According to LDA, CoGe$_2$ [Fm-3m, no. 225] (remark: without LO-TO splitting) has a highest-frequency Γ mode without LO–TO splitting of 223 1/cm.
According to r2SCAN+rVV10, PbBr$_3$ [C2/m, no. 12] (strained +3.38% in shear between [100] and [010]) (remark: without LO-TO splitting) has a highest-frequency Γ mode without LO–TO splitting of 232 1/cm.
At the SevenNet-l3i5 (machine-learned potential) level, In$_6$N$_3$S$_2$O [C2/m, no. 12] (remark: without LO-TO splitting) shows a highest-frequency Γ mode without LO–TO splitting of 364 1/cm.
At the PET-OMat-S (machine-learned potential) level, La$_2$NiZnSi$_2$ [Pmm2, no. 25] (remark: without LO-TO splitting) shows a highest-frequency Γ mode without LO–TO splitting of 311 1/cm.
According to PBEsol, Ca2Ta2O7 [P-1] (remark: without LO-TO splitting) has a highest-frequency Γ mode without LO–TO splitting of 870 1/cm.
At the PET-OMAD-S (machine-learned potential) level, BaLuIn2 [P4/mmm] (remark: without LO-TO splitting) shows a highest-frequency Γ mode without LO–TO splitting of 108 1/cm.
According to PBEsol, B4P2AsSb [Pmm2] (remark: without LO-TO splitting) has a highest-frequency Γ mode without LO–TO splitting of 733 1/cm.
According to PBEsol, CdMg7S5Se3 [P3m1] (remark: without LO-TO splitting) has a highest-frequency Γ mode without LO–TO splitting of 388 1/cm.
According to r2SCAN, Cd$_2$HgZnSTe$_3$ [Amm2, no. 38] (remark: without LO-TO splitting) has a highest-frequency Γ mode without LO–TO splitting of 238 1/cm.
At the BEEF-vdW level, Ta$_2$MoPd [P4/mmm, no. 123] (remark: without LO-TO splitting) shows a highest-frequency Γ mode without LO–TO splitting of 233 1/cm.
At the r2SCAN level, CdGaAlSe$_3$Te [P1, no. 1] (remark: without LO-TO splitting) shows a highest-frequency Γ mode without LO–TO splitting of 356 1/cm.
At the HSE06 level, Al$_3$B$_2$As$_5$ [Imm2, no. 44] ((100) biaxial strain, ε = -1.5%) (remark: without LO-TO splitting) shows a highest-frequency Γ mode without LO–TO splitting of 648 1/cm.
At the PBEsol level, elpasolite Cs2NaYF6 [Fm-3m] (remark: without LO-TO splitting) shows a highest-frequency Γ mode without LO–TO splitting of 469 1/cm. In the lab, Cs2NaYF6 (Fm-3m) shows a highest zone-centre phonon of 468 cm⁻¹.
At the r2SCAN level, CdAs$_2$ [I4$_1$22, no. 98] (-2.25% [110] uniaxial strain) (remark: without LO-TO splitting) shows a highest-frequency Γ mode without LO–TO splitting of 257 1/cm.
According to LDA, H$_4$SnN$_2$F$_2$ [C2/m, no. 12] (remark: without LO-TO splitting) has a highest-frequency Γ mode without LO–TO splitting of 3288 1/cm.
At the PBE0+SOC level, ZnSiO$_3$ [Amm2, no. 38] (remark: without LO-TO splitting) shows a highest-frequency Γ mode without LO–TO splitting of 1011 1/cm.
According to HISS+SOC, K$_2$Li$_4$PSb [Pmm2, no. 25] (remark: without LO-TO splitting) has a highest-frequency Γ mode without LO–TO splitting of 462 1/cm.
According to PET-MAD-S 1.6 (machine-learned potential), Ba2Cu2STeSe [Cm] (under biaxial strain of +2% in the (001) plane) (remark: without LO-TO splitting) has a highest-frequency Γ mode without LO–TO splitting of 257 1/cm.
At the r2SCAN level, Ca4Mn4Sn3Ge [I4mm] (on the lattice of Sr4Mn4Sn3Ge) (remark: without LO-TO splitting) shows a highest-frequency Γ mode without LO–TO splitting of 185 1/cm.
At the PET-OMAD-S (machine-learned potential) level, γ-MgH$_2$ [Pbcn, no. 60] (relaxed from Pca21) (remark: without LO-TO splitting) shows a highest-frequency Γ mode without LO–TO splitting of 1455 1/cm.
At the HSE12 level, WFe$_3$Si$_2$ [P4/mmm, no. 123] (remark: without LO-TO splitting) shows a highest-frequency Γ mode without LO–TO splitting of 475 1/cm.
At the HSE06 level, Y$_2$In$_2$S [R-3m, no. 166] (remark: without LO-TO splitting) shows a highest-frequency Γ mode without LO–TO splitting of 321 1/cm.
According to r2SCAN+rVV10, SiGeS2Se2 [P-3m1] (remark: without LO-TO splitting) has a highest-frequency Γ mode without LO–TO splitting of 528 1/cm.
At the PBEsol level, Ti$_2$Bi [I4/mmm, no. 139] ((100) biaxial strain, ε = +2%) (remark: without LO-TO splitting) shows a highest-frequency Γ mode without LO–TO splitting of 281 1/cm.
At the PET-MAD-S 1.6+D3(BJ) (machine-learned potential) level, Se$_2$Cl [C2/m, no. 12] (remark: without LO-TO splitting) shows a highest-frequency Γ mode without LO–TO splitting of 260 1/cm.
According to r2SCAN, η-AuSn$_4$ [Ccce, no. 68] (+0.8% [001] uniaxial strain) (remark: without LO-TO splitting) has a highest-frequency Γ mode without LO–TO splitting of 135 1/cm.
According to r2SCAN, AlB$_2$As$_3$ [I-4m2, no. 119] (at 7.5 GPa) (remark: without LO-TO splitting) has a highest-frequency Γ mode without LO–TO splitting of 698 1/cm.
At the LDA level, Cd$_2$ZnSeTe$_2$ [I-4m2, no. 119] (remark: without LO-TO splitting) shows a highest-frequency Γ mode without LO–TO splitting of 191 1/cm.
At the PBEsol level, MgHg2STe2 [P3m1] (remark: without LO-TO splitting) shows a highest-frequency Γ mode without LO–TO splitting of 246 1/cm.
At the SevenNet-0 (machine-learned potential) level, BaBS$_3$ [P1, no. 1] (remark: without LO-TO splitting) shows a highest-frequency Γ mode without LO–TO splitting of 834 1/cm.
According to r2SCAN, CsPbInCl$_6$ [P312, no. 149] (-2.4% [11-20] uniaxial strain) (remark: without LO-TO splitting) has a highest-frequency Γ mode without LO–TO splitting of 262 1/cm.
According to r2SCAN, Sn$_3$Ge$_5$ [P-4m2, no. 115] (+1.5% biaxial strain in (110), no Poisson relaxation) (remark: without LO-TO splitting) has a highest-frequency Γ mode without LO–TO splitting of 250 1/cm.